Calculated properties

| crystal | space group | system | functional | remark | result | expt. |
|---|---|---|---|---|---|---|
| Al4BAs3Sb2 | Cm | - | r²SCAN+D3(BJ)+SOC | - | calculated smallest direct gap 0.972 eV | - |
| m-lanthanum niobate | - | uniaxial strain ∥ [001]: +1.6%, transverse dimensions constant | DFT-PBEsol | - | strain energy 2.291 meV atom⁻¹; uniaxial tensile stress (negative in compression) 3.285 GPa | - |
| BaAl2SiSe6 | P1 | - | MACE-MPA-0 (machine-learned potential) | without LO-TO splitting | ω_max(Γ) 406 cm-1 | - |
| MnTlSn | I4mm | - | DFT (LDA) | - | magnetic moment per atom 1.15 μ_B/atom | - |
| Na3WO3F3 | R3 | - | PET-MAD-S 1.6 (machine-learned potential) | - | bulk modulus B_0 52 GPa | - |
| TiNb5 | P-6m2 | - | HISS | - | DOS near E_F (about ±0.4 eV) 0.782 states/eV per atom; Hill shear modulus 33.47 GPa; E_Hill 94.09 GPa; ω_max(Γ) of the simulation cell 310.2 cm-1; Voigt-Reuss-Hill Poisson ratio ν_VRH 0.406 | - |
| YOsGe3 | I4mm | - | DFT (r2SCAN) | - | ΔE_f -0.45 eV/atom | - |
| MgAl2TiO6 | R3 | uniaxial strain ∥ [0001]: -3.6%, transverse dimensions constant | GW (G0W0 from HSE06) | - | calculated smallest direct gap 6.368 eV | - |
| AgCu2InSe4 | I-42m | using the AgCd2InSe4 cell parameters | DFT (r2SCAN) | - | mean distance to the closest neighbouring atom 2.599 Å; average nearest-neighbor distance at the 4-coordinate Cu site 2.549 Å | - |
| MgPb2I6 | C2/m | - | r²SCAN+rVV10 | without LO-TO splitting | ω_max(Γ) 203 cm-1 | - |
| SrHOI | P63mc | - | r²SCAN+D3(BJ) | - | calculated band gap 4.21 eV | - |
| 2H-YCuO2 | - | - | hybrid DFT (HSE06) | - | calculated smallest direct gap 4.092 eV | - |
| YAu2Si2 | I4/mmm | - | DFT (LDA) | - | DOS near E_F (about ±0.2 eV) 0.235 states/eV per atom | - |
| Ca2ThS4 | Cmmm | - | M05 | - | calculated band gap 4.52 eV | - |
| Cs2InBiIBr5 | P1 | - | DFT (r2SCAN) | doubtful | directionally averaged hole effective mass (harmonic mean) 0.152 m0; Hill shear modulus 5.48 GPa; E_Hill 14.68 GPa; Voigt-Reuss-Hill Poisson ratio ν_VRH 0.341; v_L (polycrystal) 2.263 km/s | - |
| LiO (lithium peroxide) | P42/mnm | external pressure of 20 GPa | DFT (r2SCAN) | - | calculated smallest direct gap 3.938 eV | LiO (P63/mmc) at ambient pressure: optical gap 3.0 eV (powder, 295 K, UV/Vis diffuse reflectance) |
| Al2Sc2Zr | I4/mmm | - | WC | - | DOS near E_F (about ±0.2 eV) 0.973 states/eV per atom | - |
| HgAsAlSeTe3 | P1 | - | DFT-PBEsol | doubtful | mean electronic dielectric constant ε_∞ 13.88; polarization-averaged long-wavelength refractive index 3.726 | - |
| La3Au3SbP2H3 | R3 | - | PET-OMAD-S (machine-learned potential) | - | mean atomic volume 18.3 Å^3/atom | - |
| Ti2Mo2C3 | I4/mmm | - | DFT-PBEsol | - | ΔE_f -0.46 eV/atom | - |
| Mg3ZrAg4 | P4/mmm | - | DFT-PBEsol | - | single-crystal elastic constant C33 96.87 GPa; single-crystal elastic constant C44 50.57 GPa; Voigt-Reuss-Hill Poisson ratio ν_VRH 0.339; v_L (polycrystal) 4.235 km/s; isotropic aggregate V_S 2.090 km/s; Debye temperature from elastic constants 265.0 K | - |
| A15 V3Pt | Pm-3n | +2.4% biaxial strain in the (001) plane | MS-PBEl | - | calculated band gap 0.00 eV | unstrained V3Pt (Pm-3n): band gap 0 eV (a metal, no gap) |
| Sr2CaGeO | P4/mmm | - | hybrid DFT (HSE06) | doubtful: the cell and its end members may not have kept one structure | formation energy referenced to the Pm-3m phases of Ca3GeO and Sr3GeO 22.10 meV atom⁻¹ | - |
| Ti2RhPtGa2 | P-6m2 | +1.6% (0001) biaxial strain | DFT (LDA) | - | DOS near E_F (about ±0.2 eV) 0.543 states/eV per atom | - |